1. tetragonal CuCeSb₂(1 0 0) surface (P4/nmm, No. 129), film thickness 4.3 Å: DFT (PBEsol) average nearest-neighbor distance 2.759 Å, vertical distance between the film's topmost and bottommost nuclei 3.349 Å, shortest interatomic contact 2.600 Å
2. trigonal Mo₃WTaP₅ (P3m1, No. 156), B_P (site 4 of 5), 1 out of 20: PET-OMat-S (machine-learned potential) energy of substitution 1.49 eV
3. rhombohedral NbTiC₂ (R3̄m, No. 166), W_Ti, 1 out of 7: DFT-LDA (remark: doubtful: it includes the strain energy of another functional's geometry) energy of substitution 1.72 eV
4. aluminum nitride(101̄0) surface, film thickness 8.1 Å: HSE06@PBE ionization energy 6.56 eV [experiment: AlN (P63mc): ionisation energy 9.5 eV (air-exposed epitaxial film, unchanged after sputter and anneal, synchrotron ARUPS)]
5. dhcp aluminum: DFT (PBEsol) N(E) within ~0.2 eV of E_F 0.401 states/eV per atom, mean magnitude of the group velocity on the Fermi surface 12.99 10⁵ m/s
6. tetragonal Ru₂LaP₂(1 0 1) surface (I4/mmm, No. 139), film thickness 7.5 Å: DFT-LDA theoretical band gap 0.00 eV [experiment: bulk Ru2LaP2 (I4/mmm): band gap 0 eV (a metal, no gap)]
7. trigonal BGaAlSb₃(112̄0) surface (P3m1, No. 156), film thickness 4.1 Å: DFT (PBEsol) specific surface energy 0.45 J/m^2
8. diamond (carbon), (1 1 1)-oriented surface, 6.2-Å-thick slab passivated with hydrogen: DFT (PBE) conduction band minimum below the vacuum level 0.94 eV
9. SnGeSb4Te8 (Cm), sheet, 1 layer: HSE06@PBE (remark: doubtful) conduction band minimum below the vacuum level 4.55 eV
10. tetragonal ZnMg₃O₄ (P4/mmm, No. 123), Cu_Zn, 1 out of 4: MACE-MPA-0+D3(BJ) (machine-learned potential) energy of substitution 1.84 eV
11. molybdenum ditelluride, As_Te in a sheet, with 7.14% arsenic: r2SCAN meta-GGA (remark: doubtful: the moment doesn't fit the electron count, so bands are partly filled on this k-mesh) total spin magnetic moment of the cell 0.556 μ_B, largest on-site spin moment 0.073 μ_B
12. trigonal SnSi₄C₅ (P3m1, No. 156): HSE06 hybrid DFT theoretical largest energy gap near the Fermi level 1.518 eV, theoretical E_gap (HOMO-LUMO) 1.518 eV
13. boron nitride, C_N in a sheet, 1 out of 16: DFT (PBE) theoretical largest energy gap near the Fermi level 3.470 eV, theoretical E_gap (HOMO-LUMO) 0.666 eV
14. W2Se3S (Cm), sheet, 2 layers: vdW-DF theoretical band gap 1.27 eV
15. cubic Al₂CoIr(1 1 0) surface (Fm3̄m, No. 225), film thickness 12.4 Å: r2SCAN meta-GGA specific surface energy 2.15 J/m^2
16. bcc iron(1 1 1) surface (Im3̄m, No. 229), film thickness 9.7 Å: DFT (PBEsol) N(E) within ~0.2 eV of E_F 1.134 states/eV per atom, largest on-site spin moment 2.771 μ_B
17. AlGa₂As₃, (11-20) film, approximately 8 Å thick, {110} in cubic notation: HSE06@PBE theoretical direct gap E_g,dir 2.087 eV
18. WMoS3Se (Cm), sheet, 1 layer: PBE+D3(BJ) theoretical band gap 1.77 eV
19. KSbS2 (C2/c), neutral S-on-Sb antisite, 32-atom cell: SCAN total spin magnetic moment of the cell 1 μ_B, largest on-site spin moment 0.313 μ_B
20. 3C-SiC (F-43m): PET-OMat-S (machine-learned potential) bulk modulus 211 GPa [experiment: bulk modulus 225 GPa (β (3C), 298 K, from elastic constants)]
21. tetragonal Al₂GaAs₃(1 0 0) surface (I4̄m2, No. 119), film thickness 4.1 Å: DFT (PBE) average nearest-neighbor distance 2.423 Å, vertical distance between the film's topmost and bottommost nuclei 2.922 Å, shortest interatomic contact 2.414 Å
22. cubic boron arsenide: HSE03 theoretical band gap 1.69 eV [experiment: band gap 1.82 eV (cubic (zinc blende), single crystal, 300 K, UV-visible absorption)]
23. trigonal Sn₂CuAu (P3m1, No. 156): DFT (PBEsol) a 4.225 Å, unit-cell parameter c 15.80 Å
24. rhombohedral Sn₂MoS₆ (R3̄, No. 148), sheet, 2 monolayers: HSE06 hybrid DFT (remark: doubtful: the cells may differ in a second way, such as a distortion that only some of them made, so their differences needn't come from the stated change) WF 6.38 eV
25. GeSiO4 (Cmmm), neutral O vacancy (next to 1 Ge and 2 Si), under +2% of biaxial strain in the (001) plane ({001} on the underlying tetragonal axes), 24-atom cell, from the pure elements: rSCAN (remark: doubtful: it includes the strain energy of another functional's geometry) formation enthalpy 5.08 eV
26. PtGa2 (I4/mmm), Ge substituting for Ga, under -0.8% of biaxial strain in the (001) plane, 1 in 16: r2SCAN meta-GGA N(E) within ~0.4 eV of E_F 0.386 states/eV per atom
27. monoclinic Sn₂SeTe (C2/m, No. 12), sheet, 1 ML: HSE06@PBE theoretical direct gap E_g,dir 0.995 eV
28. trigonal Ag₂BaS₂(112̄0) surface (P3̄m1, No. 164), film thickness 8.6 Å: DFT (PBEsol) theoretical band gap 1.07 eV
29. rhombohedral ZnSiSb₂(112̄0) surface (R3m, No. 160), film thickness 4.3 Å: r2SCAN+SOC (remark: doubtful: it includes the strain energy of another functional's geometry) specific surface energy 0.41 J/m^2
30. trigonal dichromium carbide(101̄0) surface (P3̄m1, No. 164), film thickness 9.7 Å: DFT (PBEsol) (remark: doubtful) N(E) within ~0.2 eV of E_F 0.905 states/eV per atom
31. monoclinic InAlSc₃N₅ (Cm, No. 8): r2SCAN meta-GGA mean bond length at the In site for 6-fold coordination 2.294 Å, mean bond length at the Al site for 6-fold coordination 2.149 Å
32. rhombohedral Bi₂Pd₃S₂ (R3̄m, No. 166): DFT (PBE) N(E) within ~0.4 eV of E_F 0.443 states/eV per atom